Calculated properties

- Cd3Zn3S4Te2 (space group P3m1, No. 156): B3PW91 theoretical electronic band gap 1.68 eV
- tetragonal Cu2CdGeSe4, +0.8% [100] uniaxial strain: HSE12s theoretical smallest valence-to-conduction band gap at the same k-point 1.162 eV, energy difference ΔE with respect to the unstrained lattice 0.204 meV atom⁻¹, uniaxial stress (tension positive) 0.357 GPa [lab value: unstrained Cu2CdGeSe4 (tetragonal stannite, I-42m): band gap = 1.2 eV (single crystal, 300 K, optical absorption)]
- Mn-Tl-Sn compound MnTlSn (space group I4mm, No. 107): PBEsol mass per unit volume 9.674 g cm⁻³, avg. NN distance rNN 2.883 angstrom, a-axis lattice constant 3.241 angstrom, lattice parameter c 12.36 angstrom, mean Tl-site bond distance (CN = 14) 3.328 angstrom
- Hf-Cu-In compound HfCuIn (space group Immm, No. 71): HSE06 (remark: doubtful: it includes the strain energy of another functional's geometry) formation enthalpy -0.13 eV atom⁻¹
- Pt-Ag compound Pt8Ag (space group I4/mmm, No. 139), in the Pt8Cu lattice: PET-OMat-S (machine-learned potential) lowest optical-branch frequency at the BZ center (negative for an imaginary mode) 94.80 cm-1
- HgSc2Se2Te2 (space group C2, No. 5): PBEsol average volume per atom 31.6 Å^3/atom
- Co-Ir-Al compound Co2IrAl3 (space group P4/mmm, No. 123): HSE06 lowest optical-branch frequency at the BZ center (negative for an imaginary mode) 125.2 cm-1
- AlGa3SiO8 (space group Cm, No. 8): r2SCAN mean electronic dielectric constant ε∞ 3.324, isotropically averaged refractive index n(λ → ∞) 1.823
- Mg-Sc-Ni compound MgScNi4 (space group F-43m, No. 216): MACE-MPA-0 (machine-learned potential) (remark: without LO-TO splitting) highest-frequency Γ mode without LO–TO splitting 280 cm-1
- SrPbP (space group P4/nmm), at 1.5 GPa: PET-MAD-S 1.6 (machine-learned potential) (remark: without LO-TO splitting) highest-frequency Γ mode without LO–TO splitting 325 cm-1
- lead tin cadmium telluride (Pb3Sn2CdTe6) (space group C2/m, No. 12): r2SCAN formation enthalpy -0.40 eV atom⁻¹
- fcc Ir, under biaxial strain of +0.8% in the (111) plane: vdW-DF2 average volume per atom 16.0 Å^3/atom [lab value: unstrained Ir (Fm-3m): volume = 14.15 Å³/atom (diffraction)]
- SrMg2PAs (space group P3m1, No. 156): PBEsol stiffness matrix element C13 28.04 GPa, stiffness matrix element C33 95.22 GPa, stiffness matrix element C44 45.04 GPa, isotropic Poisson ratio (VRH) 0.204, aggregate compressional wave velocity VP 5.623 km s⁻¹, vt (polycrystal) 3.428 km s⁻¹
- barium niobium tin oxide (Ba2NbSnO6) (space group P4/mmm, No. 123): PBEsol mass per unit volume 6.847 g cm⁻³, avg. NN distance rNN 2.208 angstrom, a-axis lattice constant 4.130 angstrom, lattice parameter c 8.277 angstrom, mean Nb-site bond distance (CN = 6) 2.034 angstrom
- Al4NP2Sb (space group P-4m2, No. 115), under biaxial strain of +1.6% in the (110) plane: MACE-MPA-0 (machine-learned potential) energy difference ΔE with respect to the unstrained lattice 3.743 meV atom⁻¹, half-trace of the in-plane stress tensor (compression negative) 1.922 GPa
- Mg-Zn compound MgZn8 (space group I4/mmm, No. 139): PBEsol mass per unit volume 6.861 g cm⁻³, avg. NN distance rNN 2.683 angstrom, a-axis lattice constant 8.301 angstrom, lattice parameter c 3.845 angstrom, mean Zn-site bond distance (CN = 12) 2.746 angstrom
- CuAu-type CuInS2: WC lowest optical-branch frequency at the BZ center (negative for an imaginary mode) 64.66 cm-1
- Be-Cd-Pb-Bi compound BeCdPb2Bi4 (space group I-4, No. 82): PET-OMat-S (machine-learned potential) lowest optical-branch frequency at the BZ center (negative for an imaginary mode) 25.61 cm-1
- vanadium indium fluoride (VIn2F4) (space group I4/mmm, No. 139): PBEsol mass per unit volume 4.949 g cm⁻³
- vanadium iron oxide (VFe3O6) (space group R3, No. 146): PBEsol (remark: not the ground state) net spin moment 1.30 μ_B/atom
- Sr-Mg-Zn-Ga compound SrMgZnGa2 (space group I-4m2, No. 119), +1.5% biaxial strain in (110), no Poisson relaxation: mBEEF average DOS within approximately ±0.2 eV of the Fermi level 0.420 states/eV per atom, energy difference ΔE with respect to the unstrained lattice 2.925 meV atom⁻¹, half-trace of the in-plane stress tensor (compression negative) 1.198 GPa
- Pt-Zn compound PtZn2 (space group P-3m1, No. 164): vdW-DF-C09 lowest optical-branch frequency at the BZ center (negative for an imaginary mode) 67.97 cm-1
- Cd3Te2Cl2 (space group I213, No. 199): PBEsol harmonic average of the effective mass of holes over crystal directions 1.752 mₑ, arithmetic mean of the Voigt and Reuss shear moduli 7.04 GPa, VRH Young's modulus 18.30 GPa, stiffness matrix element C11 22.76 GPa, stiffness matrix element C12 11.50 GPa
- LuScAs2O8 (space group I-4m2), +3% shear strain between [001] and [100]: r2SCAN (remark: without LO-TO splitting) highest-frequency Γ mode without LO–TO splitting 918 cm-1
- Rb2AgBiCl6 (space group Fm-3m): PBEsol me* 0.37 mₑ
- ordered Mg0.5Cd0.5HOCl (space group P3m1, No. 156): PBEsol theoretical smallest valence-to-conduction band gap at the same k-point 3.046 eV
- Au5Sn (space group C2): PET-OMAD-S (machine-learned potential) average volume per atom 17.8 Å^3/atom [lab value: Au5Sn (R32): volume = 17.88 Å³/atom (diffraction)]
- vanadium boride (V3B4) (space group Immm, No. 71), +2% [100] uniaxial strain: SOGGA11 average volume per atom 9.1 Å^3/atom [lab value: unstrained V3B4 (Immm): volume = 8.62 Å³/atom (295 K, diffraction)]
- Ge4Se3S (space group Cm): r2SCANh theoretical electronic band gap 1.56 eV [lab value: GeS0.25Se0.75 (alloy, Pnma): band gap = 1.27 eV (nanostructure, diffuse reflectance)]
- ordered Ga0.5Al0.5P0.75Sb0.25 (space group R3m, No. 160): HSE06 (remark: without LO-TO splitting) highest-frequency Γ mode without LO–TO splitting 453 cm-1
- Cu3AsTe4 (space group I-42m, No. 121), -2% [100] uniaxial strain: r2SCAN (remark: without LO-TO splitting) highest-frequency Γ mode without LO–TO splitting 194 cm-1
- TiBC (space group P63/mmc, No. 194): PBEsol electron-phonon resistivity at 300 K 24.6 μΩ-cm